Calculated properties

- trigonal zinc silicon nitride (ZnSiN₂) (space group P3m1), at 6 GPa: GLLB-SC calculated bandgap 1.9 eV
- AsSbSeTe2, sheet: DFT (PBE) nearest-neighbor distance averaged over all atoms 2.848 Å, thickness between the outermost atoms 6.924 Å, length of lattice vector a 4.106 Å, lattice constant b 7.124 Å, average distance from the As site to its 6 nearest neighbors 2.876 Å
- orthorhombic SrFeF₄ (space group Cmc2₁): DFT (r2SCAN) largest atomic spin magnetic moment 3.680 μB
- cubic VFeSb (space group F-43m): WC B0 178 GPa
- T′-phase lanthanum cuprate: DFT (PBE) (remark: doubtful) density of electronic states g(E) within roughly 0.2 eV on either side of the Fermi level 0.131 states/eV per atom
- tetragonal Na₂MnCoAs₂ (space group P-4m2): PET-OMat-S (machine-learned potential) (remark: without LO-TO splitting) highest phonon wavenumber at q = 0 (without LO–TO splitting) 263 cm⁻¹
- rhombohedral CdZrN₂ (space group R-3m), on the lattice of SrZrN2: MACE-MPA-0 (machine-learned potential) lowest q = 0 optical phonon frequency ν_opt (minus sign if imaginary) -145.0 cm⁻¹
- rhombohedral Li₇Ag₂N₃ (space group R-3m): MACE-MPA-0+D3(BJ) (machine-learned potential) formation enthalpy -0.3 eV/atom
- L10 NiFe, +3% biaxial strain in the (110) plane: DFT (LDA) net magnetization 1.5 μB per atom; vs expt.: unstrained Fe0.5Ni0.5 (alloy, Fm-3m): saturation moment per atom 1.56 μB (single crystal, 300 K, disordered, volume magnetization)
- molybdenum sulfide selenide (MoSeS), two-dimensional structure: hybrid DFT (HSE06) calculated min. direct gap 2.002 eV
- SnSiO4 (space group Cmmm): SevenNet-0 (machine-learned potential) volume per atom 10 A^3/atom
- TiMoN2 (space group P-3m1), on the lattice of ZrMoN2: DFT (PBE) (remark: doubtful) density of electronic states g(E) within roughly 0.2 eV on either side of the Fermi level 0.340 states/eV per atom
- vacancy-ordered double perovskite Rb2SnBr6 (space group Fm-3m): MACE-MPA-0 (machine-learned potential) VRH shear modulus G 5.02 GPa, E_Hill 12.68 GPa, elastic constant C11 16.00 GPa, elastic constant C12 5.36 GPa, elastic constant C44 4.83 GPa, Poisson's ratio νH in the Hill approximation 0.263; vs expt.: C11 19 GPa (Brillouin scattering / ultrasonics), C12 10.4 GPa (Brillouin scattering / ultrasonics), C44 8.4 GPa (Brillouin scattering / ultrasonics)
- NbMnFe4 (space group P-6m2): DFT (PBEsol) theoretical density 8.505 g/cc, nearest-neighbor distance averaged over all atoms 2.443 Å, length of lattice vector a 4.681 Å, length of lattice vector c 7.640 Å, average distance from the Nb site to its 16 nearest neighbors 2.777 Å
- orthorhombic Zn₃CdO₄ (space group Cmm2): rev-vdW-DF2 (remark: doubtful) density of electronic states g(E) within roughly 0.2 eV on either side of the Fermi level 0.021 states/eV per atom
- tetragonal ScSi₂TaO₈ (space group I-4m2): MACE-MPA-0 (machine-learned potential) formation enthalpy -3.1 eV/atom
- hexagonal potassium antimonide: PBE+D3(BJ) calculated min. direct gap 0.512 eV; vs expt.: band gap 1.1 eV (hexagonal, Na3As type, n-type)
- trigonal CdZnO₂ (space group P3m1), -2% uniaxial strain along [0001]: DFT (PBEsol) E_strain 2.037 meV/atom, uniaxial stress σ (positive in tension) -2.153 GPa
- orthorhombic Fe₇Mn (space group Cmmm): DFT (PBE) density of electronic states g(E) within roughly 0.2 eV on either side of the Fermi level 1.012 states/eV per atom, spin polarization ratio near the Fermi energy 45.85 %, largest atomic spin magnetic moment 2.228 μB
- rhombohedral Ga₄AlP₅ (space group R3m), +2.25% shear strain between [11-20] and [1-100]: vdW-DF-C09 calculated min. direct gap 1.602 eV
- LuTaO4 (space group P2/c): DFT (PBE) calculated min. direct gap 4.423 eV
- rhombohedral Ga₂PI (space group R3m): PBE0@PBE calculated min. direct gap 2.021 eV
- bcc barium: DFT (PBE) volume per atom 64 A^3/atom; vs expt.: volume 63.44 Å³/atom (300 K, diffraction)
- InB3As4 (space group P-43m): MS2 calculated bandgap 0.2 eV
- BaTiO3 (space group Amm2): GW (G0W0@PBE) calculated bandgap 4.0 eV; vs expt.: BaTiO3 (tetragonal, P4mm): band gap 3.2 eV (approximate)
- rhombohedral YSc₂In₂N₅ (space group R-3m), R-3m order with 25% unlike pairs: DFT (PBEsol) theoretical density 6.434 g/cc, nearest-neighbor distance averaged over all atoms 2.292 Å, length of lattice vector a 3.294 Å, length of lattice vector c 78.83 Å
- SrMn2As2 (space group P-3m1), +0.8% biaxial strain in the (0001) plane: SevenNet-l3i5 (machine-learned potential) E_strain 0.861 meV/atom, average of the two in-plane principal stresses (tension taken as positive) 0.798 GPa
- monoclinic GeHf₂N₄ (space group Pm): PET-OMat-S (machine-learned potential) formation enthalpy -1.0 eV/atom
- Al8C3Si3 (space group Cm), +1% biaxial strain in the (001) plane: DFT (PBEsol) volume per atom 15 A^3/atom
- hexagonal Ti₃Sn, at 3 GPa: DFT (PBEsol) calculated bandgap 0.0 eV
- monoclinic Al₇P₄As₂Sb (space group Cm): SevenNet-l3i5 (machine-learned potential) θD from the mean sound velocity 390.5 K
- monoclinic Pt₃S₂Se₄ (space group C2/m), C2/m order with 39% unlike pairs: PET-OMAD-S (machine-learned potential) (remark: doubtful: it includes the strain energy of another functional's geometry) formation enthalpy -0.4 eV/atom